Calculated properties

[a hybrid's calculation of manganese's light (HSE06 ΔSCF on r2SCAN+U's structure, scaled to measurement)] olivine lithium magnesium phosphate: photon energy of Mn(II) emission = 1.93 eV
[r²SCAN] Cd3In2O6 (C2/m): volume per atom = 13.7 A^3/atom
[r2SCAN+rVV10] orthorhombic potassium magnesium chloride: volume per atom = 23.6 A^3/atom
[r²SCAN] SrCa4O5 (C2/m): volume per atom = 14.5 A^3/atom
[r2SCAN+rVV10] KHgBi (P6₃/mmc): calculated E_gap = 0.00 eV
[r2SCAN+rVV10] Ag₃NbSe₄ (P4̄3m): E_form = -0.44 eV per atom
[r2SCAN+rVV10] LiAlGeSe₄(0 0 1) surface (I222): surface energy = 0.16 J m-2
[GGA-PBE] SrTh₂Au₂Si₄ (P6̄m2): volume per atom = 22.5 A^3/atom
[HSE] TlLaTe2 (R-3m): calculated E_gap = 1.35 eV
[HSE] MgHgO₂ (P6₃/mmc): calculated direct band gap = 3.42 eV
[r2SCAN+rVV10] ZnGa₂S₄ (zinc thiogallate) (P2₁/m): net magnetic moment μ = 0.00 μ_B/atom
[GGA-PBE] ScZrTe₆ (Pm): crystallographic density D_x = 5.96 g/cc, energy relative to competing phases = 63 meV/atom, cohesive energy (E_coh) = 3.80 eV per atom, DOS at the Fermi level = 0.34 per eV per atom
[r2SCAN+rVV10] LaIrSb (Pnma): net magnetic moment μ = 0.00 μ_B/atom
[r2SCAN+D4] ZrNBr (Pmmn): E_form = -1.92 eV per atom
[VASP (LDA)] Ge displaced from its lattice site in SiC: threshold energy for atomic displacement = 27.7 eV, minimum incident electron energy to displace an atom = 584 keV, activation barrier for pair recombination = 0.586 eV, relaxation volume of the pair = 12.8 Å^3
[r²SCAN] K₂ZnF₄ (potassium tetrafluorozincate) (Fd3̄m): crystallographic density D_x = 3.00 g/cc, energy relative to competing phases = 118 meV/atom, cohesive energy (E_coh) = 3.71 eV per atom
[our DFT code (r2SCAN)] 4H polytype of SiC containing 10^18.35 Al dopant atoms/cm³ after 1600 °C growth in a 10^−4 bar hydrogen ambient with anion share 1 followed by annealing at 1600 °C (remark: hydrogen from H2 or its compound with the anion, whichever gives it the lower chemical potential): log10 of the hole concentration in cm⁻³ = 17.71, log10 dopant solubility [cm^-3] = 20.07, μ − μ_sat = -1.19 eV
[GGA-PBE] RbBaPt₄ (F4̄3m): E_form = -0.46 eV per atom
[r²SCAN] TiB (Pnma), (201) surface: surface energy = 3.28 J m-2
[DD-RSH-CAM with spin-orbit coupling] clinopyroxene CaZnGe2O6 (C2/c): calculated difference between the lowest direct and fundamental band gaps (E_dir − E_g) in DD-RSH-CAM = 0.26 eV
[r2SCAN+rVV10] CsIr₂Sb₂ (I4/mmm): crystallographic density D_x = 9.26 g/cc, energy relative to competing phases = 9 meV/atom, cohesive energy (E_coh) = 4.68 eV per atom, DOS at the Fermi level = 0.29 per eV per atom
[GGA-PBEsol] NbN on nitride planes Al·Al·Al·Al·Al·Al·Al·In·Al·Al·Al·Al on GaN at +0% strain (remark: planes in order from the GaN): sheet carrier concentration = 12.6 10¹²/cm², minimum nitride-plane buckling = 0.56 Å, depth of the 2DEG = 13.2 Å, subband splitting energy = 0.320 eV
[r²SCAN] YBi₂O₄Cl (P4/mmm): crystallographic density D_x = 7.51 g/cc, energy relative to competing phases = -77 meV/atom, cohesive energy (E_coh) = 4.88 eV per atom
[HSE] CuGaSnSe₄ (I4̄): calculated direct band gap = 1.41 eV